magnesiochromite (MgCr2O4)
functional: vdW-DF-cx
atomic volume: 10.3 Å3/atom
observed: volume 10.33 Å³/atom (diffraction)

InSb2Se4Br (C2/m)
functional: BLYP
remark: it relaxed far from the starting structure
atomic volume: 52.0 Å3/atom
observed: volume 27.35 Å³/atom (293 K, diffraction)

CoBr2 (P-3m1)
functional: BEEF-vdW
atomic volume: 27.0 Å3/atom

hexagonal close-packed Tc
functional: revPBE
atomic volume: 14.6 Å3/atom
observed: volume 14.30 Å³/atom (diffraction)

IrS2 (Pnma)
functional: BEEF-vdW
atomic volume: 17.3 Å3/atom
observed: volume 16.54 Å³/atom (diffraction)

kosmochlor (NaCrSi2O6)
functional: vdW-DF-cx
atomic volume: 10.5 Å3/atom
observed: volume 10.50 Å³/atom (297 K, diffraction)

NaSb (P2_1/c)
functional: vdW-DF-cx
atomic volume: 29.7 Å3/atom
observed: volume 29.80 Å³/atom (diffraction)

rock-salt TiC (Fm-3m)
functional: HSE
atomic volume: 10.0 Å3/atom
observed: volume 10.13 Å³/atom (diffraction)

C14 ScMn2 (P6_3/mmc)
functional: HSE06+D3
atomic volume: 18.2 Å3/atom

cubic Laves phase LuAl2 (Fd-3m)
functional: PET-OMat (a learned potential that was trained on PBE), at its own relaxed structure and not DFT's
atomic volume: 19.4 Å3/atom

Ti2GeC MAX phase
functional: PBE0
atomic volume: 13.1 Å3/atom

niningerite (MgS)
functional: DFT-LDA
atomic volume: 16.9 Å3/atom
observed: volume 17.61 Å³/atom (diffraction)